Calculated properties

| crystal | space group | case | method | remark | result | observed |
|---|---|---|---|---|---|---|
| VSbO<sub>5</sub> | C2/c, No. 15 | - | r2SCAN+rVV10 | - | density ρ 4.50 g cm⁻³; cohesion energy 5.16 eV atom⁻¹ | - |
| Sn<sub>2</sub>NbSe<sub>2</sub> | P6<sub>3</sub>/mmc, No. 194 | - | r2SCAN, for the best-conducting or the mean polarisation | above a zero of ε1 at 3.83 eV that is too damped to count | lowest plasmon energy for the most conductive or the average polarisation 18.18 eV | - |
| SrMo<sub>4</sub>O<sub>8</sub> | P-1, No. 2 | (0 2 -1) slab | r2SCAN | - | work function φ 3.51 eV | - |
| Bi<sub>2</sub>O<sub>3</sub>F | Pn-3m, No. 224 | - | r2SCAN+rVV10 | - | atomic volume 14.3 A^3/atom | - |
| Mg<sub>2</sub>P<sub>2</sub>Se<sub>6</sub> | P-31c, No. 163 | - | MPB, on r2SCAN with the gap of HSE06 | - | minimum wavelength for anomalous GVD in a waveguide 655 nm | - |
| Tl2In4Ga4Te19 | P-4 | temperature: 600, carriers: electrons, doping: 19 | AMSET, without screening, in r2SCAN with spin-orbit coupling | - | electron mobility at 600 K (AMSET) 22 cm²/Vs; Seebeck coefficient calculated with AMSET at 600 K and an electron concentration of 10¹⁹ cm⁻³ -343 uV/K; AMSET-calculated power factor (PF) at 600 K, maximised over electron concentration 6.9 μW/(cm K²) | - |
| Pt5Al2O4 | R3m | (01-12) surface | r2SCAN | - | surface energy per unit area 1.69 J/m^2 | - |
| paramelaconite (Cu<sub>4</sub>O<sub>3</sub>) | - | - | r2SCAN+U | - | MFP above which phonons contribute half of κ<sub>L</sub> at 300 K from the Boltzmann transport equation with r²SCAN+U 45.7 nm; relative weight of four-phonon processes in the scattering of heat-conducting phonons at 300 K (r2SCAN+U Boltzmann transport) 14.7 %; enhancement of lattice thermal conductivity by isotopic purification at 300 K (r2SCAN+U) 3.2 % | - |
| Zr<sub>2</sub>O<sub>3</sub>S | Pca2<sub>1</sub>, No. 29 | - | HSE06 | - | calculated band gap 2.80 eV | - |
| CaZn<sub>2</sub>As<sub>2</sub> | P-3m1, No. 164 | temperature: 300 | r2SCAN | - | lattice thermal conductivity along the most conductive direction at 300 K (BTE, r2SCAN) 5.32 W/m-K; isotopically pure average lattice thermal conductivity at 300 K (r2SCAN, BTE) 4.71 W/m-K; τ<sub>4ph</sub>⁻¹/τ<sub>tot</sub>⁻¹ for heat-carrying modes (r2SCAN-BTE, T = 300 K) 7.6 %; thermal-conductivity-weighted median phonon mean free path at 300 K from r2SCAN BTE calculations 38.6 nm; phononic thermal conductivity κ<sub>ph</sub> parallel to the crystallographic a axis at 300 K from the BTE at the r2SCAN level 5.32 W/m-K; lattice contribution to the thermal conductivity along b at 300 K (Boltzmann transport, r2SCAN meta-GGA) 5.32 W/m-K | - |
| wurtzite-derived Zn<sub>3</sub>MoN<sub>4</sub> | - | - | r2SCAN | - | bulk elastic modulus 160 GPa | - |
| TiV<sub>2</sub>B<sub>4</sub> | Immm, No. 71 | - | phonons alone in r2SCAN, at 300 K | - | electron λ<sub>mfp</sub> (300 K, r2SCAN) 22.2 nm | - |
| half-Heusler ScNiBi | F-43m, No. 216 | temperature: 300, bands: hse06, carriers: holes, doping: 19 | strained cells' levels (r2SCAN, without spin-orbit coupling) | - | valence-band deformation potential 1.9 eV | - |
| Mn<sub>3</sub>FePd<sub>6</sub> | Cm, No. 8 | - | r2SCAN | - | atomic volume 14.7 A^3/atom | - |
| GaTeCl | Pbca, No. 61 | - | HSE06+D3 | - | net spin moment 0.00 Bohr magnetons per atom | - |
| GaV3O6F2 | Pmm2 | - | r2SCAN+U | the magnetic order is undecided | maximum local magnetic moment 1.43 Bohr magnetons; μ<sub>0M</sub> 0.38 T; energy of the lowest non-ferromagnetic order relative to the ferromagnetic state 1 meV per magnetic atom | - |
| MgHg2CdTe4 | I-42m | - | phonons at Γ and the response to a field (r2SCAN+rVV10) | - | AMSET input static dielectric constant ε<sub>0</sub> 14.7; effective phonon energy for polar optical scattering 12 meV | - |
| CaTiO3 | Pbcm | - | r2SCAN | - | electronic contribution to the dielectric constant 5.36; frequency of the softest optical mode at the Brillouin-zone center 51 1/cm; highest phonon frequency at Γ with the non-analytical term correction 827 1/cm; average frequency of the IR-active modes 72 1/cm | CaTiO3 (Pnma): electronic permittivity = 6 (from n squared) |
| TiPdPb | F-43m, No. 216 | - | r2SCANh | - | atomic volume 20.3 A^3/atom | - |
| NaTaO2 | P-6m2 | start: r²SCAN | G0W0 from r2SCAN | - | smallest direct quasiparticle gap from G0W0 on top of r2SCAN 2.26 eV; ΔE<sub>g</sub> (direct minus fundamental, G0W0 from r²SCAN) 0.05 eV | - |
| KNa<sub>2</sub>Pb<sub>3</sub>Mg<sub>3</sub>In<sub>3</sub>Se<sub>12</sub> | Imma, No. 74 | - | r2SCAN | - | bulk elastic modulus 54 GPa | - |
| Sc<sub>7</sub>Ti<sub>4</sub>N<sub>12</sub> | P-1, No. 2 | - | r2SCAN | - | G 157 GPa; elastic modulus 376 GPa | - |
| VOF2 | Cmcm | - | r2SCAN+U+rVV10 | - | G 42 GPa; elastic modulus 99 GPa | - |
| ScPd<sub>5</sub>As | P4/mmm, No. 123 | - | r2SCAN | - | bulk elastic modulus 160 GPa | - |
| Cu<sub>4</sub>Te<sub>3</sub> | R-3m, No. 166 | - | rev-vdW-DF2 | - | atomic volume 21.9 A^3/atom | - |
| GeS | C2/m | - | r2SCAN+D4 with independent particles and HSE06's gap | - | polarization anisotropy of the absorption onset 0.33 eV; photovoltaic efficiency limit for an absorber thickness of 500 nm 13.3 %; high-frequency dielectric constant ε<sub>∞</sub> in the independent-particle approximation 7.37; α at λ = 589 nm 0.89 per μm | GeS (Pnma): electronic permittivity = 14.8 (along c) |
| Ag<sub>2</sub>GeTe<sub>2</sub>Se | Cmc2<sub>1</sub>, No. 36 | temperature: 600, bands: hse06, carriers: holes, doping: 19 | strained cells' levels (r2SCAN, without spin-orbit coupling) | - | valence-band deformation potential 2.8 eV | - |
| GeSi<sub>7</sub>C<sub>8</sub> | Pmm2, No. 25 | carriers: holes | PBEsol, with the gap widened to HSE06's | - | electronic dielectric constant with a scissor shift to the HSE06 band gap 6.5; static dielectric constant ε<sub>0</sub> with a scissor correction to the HSE06 gap 9.8 | - |
| MgFe<sub>2</sub>PdO<sub>6</sub> | R3, No. 146 | double counting: following, bands: pbesol, kelvin: 600, wavelength: 633 | PBEsol+DMFT at 600 K with no U on the anions, paramagnetic, at long wavelengths | - | DMFT refractive index n in the long-wavelength limit 3.21 | - |
| HfTa<sub>7</sub>Ge<sub>8</sub>As<sub>7</sub>Se | P4mm, No. 99 | - | r2SCAN | - | calculated band gap 0.00 eV | - |
| Sc<sub>4</sub>ZnAl<sub>3</sub> | R-3m, No. 166 | - | r2SCAN | - | net spin moment 0.00 Bohr magnetons per atom | - |
| FeB4 | Pnnm | (101) surface | r2SCAN | - | work function φ 4.82 eV | - |